Q: What does PBE+D3 give for ordered AlAs₀.₅Sb₀.₅ (R3m) ((0001) biaxial strain, ε = +0.75%)?
A: The energy relative to the unstrained cell is 1.203 meV/atom and the mean in-plane stress, positive in tension is 0.958 GPa.

Task: estimate the MACE-MPA-0 (machine-learned potential) result for Ga2AlPAs2 (P3m1) (+1.5% biaxial strain in the (11-20) plane).
Answer: volume 23 Å³/atom

Q: What does PBEsol give for WMoSiN (Pmm2) (uniaxial strain ε = +2% along [010])?
A: The calculated band gap is 0.0 eV.

Task: estimate the LDA result for hexagonal NiSe (pressure: 3 GPa).
Answer: calculated band gap 0.0 eV

Q: What does r2SCAN give for Hf₄WC₅ (R3̄m) (uniaxial strain ε = +2.4% along [0001])?
A: The density of states within about 0.2 eV of the Fermi level is 0.164 states/eV per atom.

Task: estimate the HSE06@PBE result for Bi2TeSe (P3m1) (remark: doubtful: the k-points may have missed a band edge, or a crossing of bands).
Answer: calculated band gap 0.4 eV

Q: What does PW91 give for ordered Ca₀.₅Sr₀.₅Hf₀.₅Ti₀.₅O₃ (Pmm2)?
A: The calculated smallest direct gap is 2.809 eV.

Task: estimate the PBE+D2 result for CoNiSi4 (R-3m).
Answer: density of states within about 0.2 eV of the Fermi level 0.180 states/eV per atom

Task: estimate the MS2 result for Ta₂NbCN₂ (P3m1).
Answer: density of states within about 0.2 eV of the Fermi level 0.396 states/eV per atom

Task: estimate the PET-MAD-S 1.6 (machine-learned potential) result for ordered Sn₀.₂₅Si₀.₂₅Ge₀.₅ (P4̄m2) (remark: without LO-TO splitting).
Answer: highest zone-center phonon frequency 376 cm-1

Task: estimate the PBE result for HfSnSi₂O₈ (P2) ((010) biaxial strain, ε = +2%).
Answer: energy relative to the unstrained cell 6.319 meV/atom and mean in-plane stress, positive in tension 4.659 GPa

Measurements on LiNO3 (R-3c) find a = 4.692, c = 15.215 Å (single crystal, single-crystal X-ray diffraction) and a density of 2.38 g/cm³ (hexagonal).
Q: What does PBE give for LiNO₃ (R3̄c)?
A: The lattice constant a is 4.754 Å, the lattice constant c is 15.39 Å, the density is 2.281 g/cm³ and the mean distance to the nearest neighbour is 1.450 Å.